First-principles data

[r²SCAN] tetragonal Al₃OsMn (I4mm): largest atomic moment = 3.08 μB, magnetisation = 0.00 T, size of the spin polarisation at Fermi level = 0.00 %, lead of parallel spins over the best other order = -10 meV per magnetic atom
[r2SCAN+U] CaV4O10 (Pmm2): largest atomic moment = 0.69 μB, magnetisation = 0.00 T, lead of parallel spins over the best other order = -23 meV per magnetic atom
[r²SCAN] monoclinic HgBa₄Si (P2₁/m): largest atomic moment = 0.16 μB, magnetisation = 0.00 T, size of the spin polarisation at Fermi level = 0.00 %, lead of parallel spins over the best other order = -15 meV per magnetic atom
[r2SCAN+U] rhombohedral AlCuLa₂O₆ (R3̄): largest atomic moment = 1.02 μB, magnetisation = 0.00 T, lead of parallel spins over the best other order = -14 meV per magnetic atom
[r²SCAN] rhombohedral Fe₆Ta₅GeSb₄ (R3m): largest atomic moment = 2.01 μB, magnetisation = 0.04 T, size of the spin polarisation at Fermi level = 0.00 %, lead of parallel spins over the best other order = -43 meV per magnetic atom
[r2SCAN+rVV10] CuCo2P2N5 (Cmc21): largest atomic moment = 2.23 μB, magnetisation = 0.00 T, lead of parallel spins over the best other order = -99 meV per magnetic atom
[HSE] gamma-MnSe: largest atomic moment = 4.41 μB, magnetisation = 0.00 T, lead of parallel spins over the best other order = -75 meV per magnetic atom
[r²SCAN] zircon VGdO₄: largest atomic moment = 6.88 μB, magnetisation = 0.00 T, lead of parallel spins over the best other order = -1 meV per magnetic atom
[r2SCAN+U] rhombohedral Mn₃Ni₂Mg₃O₈ (R3̄m): largest atomic moment = 4.25 μB, magnetisation = 0.37 T, lead of parallel spins over the best other order = -55 meV per magnetic atom
[HSE] monoclinic CuO (C2/c): largest atomic moment = 0.70 μB, magnetisation = 0.00 T, lead of parallel spins over the best other order = -16 meV per magnetic atom [lab value: ordered moment = 0.68 μB (monoclinic tenorite, AF1 collinear AFM phase, for Cu, neutron diffraction)]
[r²SCAN] monoclinic Ti₈O₅N₃F₈ (Pm) (remark: the magnetic order is undecided): largest atomic moment = 0.56 μB, magnetisation = 0.21 T, lead of parallel spins over the best other order = 1 meV per magnetic atom
[r2SCAN+U] cubic Ni₇O₈ (Fm3̄m): largest atomic moment = 1.66 μB, magnetisation = 0.00 T, lead of parallel spins over the best other order = -107 meV per magnetic atom
[r2SCAN+U+rVV10] hexagonal TiZr₂Cl₆ (P6₃/m): largest atomic moment = 1.19 μB, magnetisation = 0.00 T, lead of parallel spins over the best other order = -1 meV per magnetic atom
[r²SCAN] rhombohedral TiKO₂ (R3̄m) (remark: the magnetic order is undecided): largest atomic moment = 0.67 μB, magnetisation = 0.00 T, size of the spin polarisation at Fermi level = 0.00 %, lead of parallel spins over the best other order = -4 meV per magnetic atom
[r2SCAN+U] FeGaRh2O6 (Pc): largest atomic moment = 3.88 μB, magnetisation = 0.00 T, lead of parallel spins over the best other order = -90 meV per magnetic atom
[r²SCAN] monoclinic TaHfCa₂O₆ (P2₁/c): largest atomic moment = 0.26 μB, magnetisation = 0.00 T, size of the spin polarisation at Fermi level = 0.00 %, lead of parallel spins over the best other order = -16 meV per magnetic atom
[HSE06+D3] hexagonal WCl₃ (P6̄2m): largest atomic moment = 1.41 μB, magnetisation = 0.00 T, lead of parallel spins over the best other order = -87 meV per magnetic atom
[r2SCAN+rVV10] trigonal MnBiSbO₆ (P312): largest atomic moment = 2.49 μB, magnetisation = 0.00 T, lead of parallel spins over the best other order = -10 meV per magnetic atom
[GGA-PBEsol] Zr5Al3 (I4/mcm) (remark: the magnetic order is undecided): largest atomic moment = 0.04 μB, magnetisation = 0.02 T, size of the spin polarisation at Fermi level = 1 %
[r²SCAN] triclinic Zn₂MgBi₃O₈ (P1̄) (remark: the magnetic order is undecided): largest atomic moment = 0.09 μB, magnetisation = 0.03 T, size of the spin polarisation at Fermi level = 21 %
[r2SCAN+U] triclinic VCaO₃ (P1̄) (remark: the magnetic order is undecided): largest atomic moment = 0.78 μB, magnetisation = 0.20 T, lead of parallel spins over the best other order = 0.0 meV per magnetic atom
[r²SCAN] Hf11Fe25Ge12 (P4/mmm): largest atomic moment = 2.64 μB, magnetisation = 0.00 T, size of the spin polarisation at Fermi level = 0.00 %, lead of parallel spins over the best other order = -19 meV per magnetic atom
[r²SCAN] Re5Al3 (P4/mmm) (remark: the magnetic order is undecided): largest atomic moment = 0.53 μB, magnetisation = 0.08 T, size of the spin polarisation at Fermi level = 10 %, lead of parallel spins over the best other order = 0.0 meV per magnetic atom
[r2SCAN+rVV10] tetragonal NbZrMnK₅O₅F₆ (P4̄2₁m): largest atomic moment = 4.15 μB, magnetisation = 0.00 T, lead of parallel spins over the best other order = -39 meV per magnetic atom
[r2SCAN+rVV10] trigonal PtNiS₂Cl₂ (P3̄m1) (remark: the magnetic order is undecided): largest atomic moment = 1.59 μB, magnetisation = 0.20 T, lead of parallel spins over the best other order = 0.0 meV per magnetic atom
[r²SCAN] hexagonal InNiO₃ (P6₃/mmc): largest atomic moment = 0.90 μB, magnetisation = 0.00 T, size of the spin polarisation at Fermi level = 0.00 %, lead of parallel spins over the best other order = -89 meV per magnetic atom
[r2SCAN+U] monoclinic TcMoLaBaO₆ (Pc): largest atomic moment = 1.59 μB, magnetisation = 0.00 T, lead of parallel spins over the best other order = -214 meV per magnetic atom
[r2SCAN+U] rhombohedral FeYO₃ (R3c): largest atomic moment = 3.91 μB, magnetisation = 0.00 T, lead of parallel spins over the best other order = -205 meV per magnetic atom [lab value: FeYO3 (orthoferrite (perovskite), Pnma): saturation magnetisation = 0.0106 T (298 K, weak net moment of canted antiferromagnet)]
[r2SCAN+U+rVV10] orthorhombic CuGeO₃ (Pmma): largest atomic moment = 0.73 μB, magnetisation = 0.00 T, lead of parallel spins over the best other order = -14 meV per magnetic atom
[r²SCAN] trigonal Sr₂C₁₂HF (P3m1) (remark: the magnetic order is undecided): largest atomic moment = 0.06 μB, magnetisation = 0.05 T, size of the spin polarisation at Fermi level = 14 %
[r²SCAN] rhombohedral Os₃Sc₂Ge (R3̄m) (remark: the magnetic order is undecided): largest atomic moment = 0.46 μB, magnetisation = 0.16 T, size of the spin polarisation at Fermi level = 5 %, lead of parallel spins over the best other order = 3 meV per magnetic atom
[r2SCAN+U] monoclinic TaNi₂Ho₃O₉ (P2₁/c) (remark: 4f moments left out): largest atomic moment = 1.69 μB, lead of parallel spins over the best other order = -34.6 meV per magnetic atom